DFT results

Te₂W (space group #31), 2D sheet, 1L; LDA (remark: doubtful: differences from other cells or methods may come from unequal k-meshes, smearings or other settings); WF: 4.64 eV [expt.: Te2W (Pmn21): work function = 4.9 eV ((001) face, laser ARPES)]
GeO₃Ti, point defect Li_Ge in a sheet, 1 of 6 replaced; PBEsol (remark: doubtful); ionization potential (IP): 5.45 eV
NNbO (110) (space group #109), slab thickness = 9.7 Å; PBE; nearest-neighbor distance averaged over all atoms: 1.888 Å; height difference between the highest and lowest nuclei in the film: 8.699 Å; shortest interatomic distance: 1.854 Å
HfZrO4 (space group I41/a), (110) surface, 3.6 Å film; HSE06@PBE; theoretical band gap Eg: 5.57 eV
GaInSe₂ (space group #6), point defect Cd_Ga (site 3 of 4), 1 of 8 replaced; r2SCAN+D4 (remark: doubtful: it includes the strain energy of another functional's geometry); substitutional energy: 0.87 eV
AuInTe2 (space group R3m), Si substituting for In, 14.3% Si; PBEsol; density of states within about 0.4 eV of the Fermi energy: 0.237 states/eV per atom
YSc5In2N8 (space group R3m), Si substituting for N (site 7 of 8), 1 in 24; SevenNet-0+D3(BJ) (machine-learned potential); substitutional energy: 4.16 eV
WSe2, sheet; LDA; ionization potential (IP): 5.36 eV
GaGe₂Te₂Tl (space group #160), neutral point defect V_Ga, 24-atom simulation cell, with respect to the elemental phases; PBE+D3(BJ); energy of formation: 1.92 eV
HfS₄Ti, neutral point defect Hf_Ti in a sheet, cell size N_atoms = 36; HSE06; CBM depth below vacuum: 5.34 eV
MoN₂Zr (112̄0) (space group #187), slab thickness = 5.9 Å; LDA (remark: doubtful: it includes the strain energy of another functional's geometry); specific surface energy: 2.56 J/m2
GaNaTe₂ (101) (space group #140), slab thickness = 15.5 Å; PBEsol; nearest-neighbor distance averaged over all atoms: 2.773 Å; height difference between the highest and lowest nuclei in the film: 14.21 Å; shortest interatomic distance: 2.469 Å